DFT results

Formula	Space group	System	Method	Result	experiment
TaIr6InB	F-43m	-	r2SCAN, with independent particles	Im(ñ) of the film at 193 nm 2.08; thin-film refractive index (n) at λ = 193 nm 1.90; thickness giving an optical density (OD) of 3 at a wavelength of 193 nm 51 nm	-
InGa$_3$N$_4$	Pmn2$_1$	-	HSE06	calculated minimum direct band gap 2.38 eV; theoretical density 6.42 g/cm3; E$_{hull}$ (compound itself excluded from the hull) 37 meV atom⁻¹	InGa3N4 (alloy, P63mc): band gap 2.55 eV (film, 105 nm, 295 K, optical transmission)
AlSb$_7$O$_{19}$	C2	-	HSE06	calculated band gap 2.58 eV	-
LiZnGaSb$_2$	P$\bar{4}$m2	temperature: 300	Boltzmann equation in PET-MAD, on a structure that the potential relaxed and DFT didn't	mean lattice thermal conductivity κ$_L$ at 300 K (BTE, machine learning potential) 5.20 W m-1 K-1; lattice contribution to the thermal conductivity at 300 K, maximum over all directions (Boltzmann transport, machine-learnt potential) 5.30 W m-1 K-1; lowest directional lattice thermal conductivity at 300 K from the Boltzmann transport equation with a machine-learning interatomic potential 4.99 W m-1 K-1; lattice thermal conductivity anisotropy ratio κ$_{max}$/κ$_{min}$ at 300 K (BTE, machine-learned potential) 1.06; κ$_L$,avg (300 K, isotopically pure, BTE, MLIP) 5.25 W m-1 K-1; mean relative phonon linewidth at 300 K (BTE, machine-learning potential) 2.43 %	-
Al$_2$SiO$_5$	Imm2	-	r2SCAN	volume per atom 9.2 Å³ per atom	Al2SiO5 (P-1): volume 9.13 Å³/atom (diffraction)
NiCd	P4/mmm	(101) facet, without spin polarization	r2SCAN	surface energy σ 1.19 J m⁻²	-
trigonal AgTmTe₂	#164	-	full matrix elements in PBEsol, on HSE06's bands	mobility of holes computed using the full matrix elements 150 cm² V⁻¹ s⁻¹	-
AgZn$_3$	Pmm2	(001) facet	r2SCAN	surface energy σ 0.88 J m⁻²	-
Nb$_5$NiGe$_3$	P6$_3$/mcm	-	a learned potential, on a structure that the potential relaxed and DFT didn't	V$_{MLIP}$ (MLIP-relaxed geometry, not DFT-relaxed) 15.77 Å³ per atom; MLFF formation energy E$_{form}$ of the MLFF-optimised structure without DFT re-optimisation -0.464 eV/atom; ML-potential decomposition energy (negative if stable, structure relaxed by the potential and not by DFT) 72 meV atom⁻¹	-
Sc$_4$O$_3$	Cmmm	-	PBEsol	volume per atom 12.5 Å³ per atom	-
Re₂SnO₆	#136	no spin	r2SCAN	theoretical density 9.59 g/cm3; cohesive energy (E$_{coh}$) 5.37 eV/atom; DOS at the Fermi level 0.188 per eV per atom	-
Se$_5$S	C2	temperature: 600, bands: hse06, carriers: holes, doping: 19	strained cells' levels (r2SCAN, without spin-orbit coupling)	deformation potential constant for holes 1.5 eV	-
Sb$_2$As$_2$Te$_5$S	R3m	-	rev-vdW-DF2	calculated band gap 0.28 eV	-
Y$_3$N$_2$S	P$\bar{3}$m1	-	r2SCAN	calculated band gap 0.00 eV	-
Li$_2$BeSiS$_4$	Pc	temperature: 300	Boltzmann equation in PET-MAD, on a structure that the potential relaxed and DFT didn't	mean lattice thermal conductivity κ$_L$ at 300 K (BTE, machine learning potential) 11.84 W m-1 K-1; lattice contribution to the thermal conductivity at 300 K, maximum over all directions (Boltzmann transport, machine-learnt potential) 12.37 W m-1 K-1; lowest directional lattice thermal conductivity at 300 K from the Boltzmann transport equation with a machine-learning interatomic potential 11.51 W m-1 K-1; lattice thermal conductivity anisotropy ratio κ$_{max}$/κ$_{min}$ at 300 K (BTE, machine-learned potential) 1.07; κ$_L$,avg (300 K, isotopically pure, BTE, MLIP) 11.99 W m-1 K-1; mean relative phonon linewidth at 300 K (BTE, machine-learning potential) 0.89 %	-
Cu$_2$ZnSiSe$_2$S$_2$	C2	(210) facet	r2SCAN	surface energy σ 0.52 J m⁻²	-
Na$_2$CdGeO$_4$	Pmn2$_1$	-	HSE06	net spin moment 0.00 Bohr magnetons per atom	-
Zr$_3$O$_4$	I$\bar{4}$m2	-	r2SCAN	E$_f$ -2.99 eV/atom	-
Mn$_2$Pd$_5$Sn	Pbam	(201) facet	r2SCAN	work function Φ 4.60 eV	-
Ba$_2$Pb$_2$Ti$_3$O$_{10}$	Fmm2	-	r2SCAN	volume per atom 13.7 Å³ per atom	-
Mo2B	Fddd	-	r2SCAN	E$_f$ -0.32 eV/atom	Mo2B (I4/mcm): formation enthalpy -25.5 kcal/mol, or -0.369 eV/atom (298 K)
Lu$_3$Au$_3$Sb$_4$	I$\bar{4}$3d	temperature: 300, bands: hse06, doping: 19	Boltzmann transport with scattering in proportion to the density of states (r2SCAN's bands fitted to HSE06's, with spin-orbit coupling)	Seebeck coefficient at 300 K and an electron concentration of 10¹⁹ cm⁻³ (scattering rate proportional to the DOS) -201 μV/K; S (p = 10¹⁹ cm⁻³, T = 300 K, 1/τ ∝ DOS) 337 μV/K	-
CaMnB$_4$	Cmmm	(110) facet	r2SCAN	work function Φ 3.90 eV	-
MgCdZnAs$_2$	I4$_1$/acd	-	r2SCAN+rVV10	bulk elastic modulus 60 GPa	-